Task: estimate the GLLB-SC result for ZrSnCl₈ (P2) (remark: doubtful).
Answer: CBM effective mass 3.55 mₑ

Q: What does GGA-PBE give for Ga₂AlAs₂Sb (Cm)?
A: The volume per atom is 25.8 A^3/atom.

Q: What does MACE-MPA-0+D3(BJ) (machine-learned potential) give for InAlO3 (R32)?
A: The volume per atom is 10.7 A^3/atom.

Q: What does GGA-PBE give for LiC (Immm) (biaxially strained by +1% in the (001) plane)?
A: The CBM effective mass is 0.61 mₑ.

Task: estimate the WC result for Hf3NbO8 (Amm2) (+1.5% biaxial strain in the (001) plane).
Answer: volume per atom 11.0 A^3/atom

Task: estimate the LDA result for wurtzite Si₀.₅Ge₀.₅ (-2.4% uniaxial deformation along [11-20]) (remark: doubtful: the gap is so narrow that the bands may be crossed or inverted).
Answer: calculated minimum direct energy gap 0.576 eV

Q: What does r²SCAN give for FeIn₂S₄ (Fd-3m)?
A: The near-Fermi-level density of states (DOS, window half-width ≈ 0.4 eV) is 0.311 states/eV per atom, the spin polarization near the Fermi level is -99.90 % and the highest spin moment of any atom is 3.254 μB.

Task: estimate the GGA-PBEsol result for Cd3PAs (Pmm2).
Answer: mass density 6.089 g/cc, average nearest-neighbor distance 2.676 Å, cell parameter a 4.319 Å, b-axis length 4.410 Å, unit-cell edge length c 6.345 Å and ⟨dNN⟩ (As site, 6-fold coordination) 2.736 Å

Q: What does r²SCAN give for BiSb (R3m)?
A: The min. optical phonon freq. at Γ (imag. as negative) is 100.6 cm⁻¹.

As measured, SnZrS3 (Pnma) has a volume of 23.63 Å³/atom (295 K, diffraction).
Task: estimate the r²SCAN result for SnZrS3 (R3m).
Answer: volume per atom 26.3 A^3/atom

Q: What does Tersoff (force field) give for ordered Ge₀.₈₇₅Si₀.₁₂₅ (C2/m)?
A: The volume per atom is 22.3 A^3/atom.

Measurements on HfTiO4 (Pbcn) at ambient pressure find a density of 7.21 g/cm³.
Q: What does GGA-PBE give for HfTiO4 (P-4m2) (at 10 GPa)?
A: The cell parameter a is 3.459 Å, the unit-cell edge length c is 5.076 Å, the mass density is 7.939 g/cc, the average nearest-neighbor distance is 1.979 Å, the min. Hf–1NN distance is 2.003 Å and the d_max from Hf to its first coordination shell is 2.003 Å.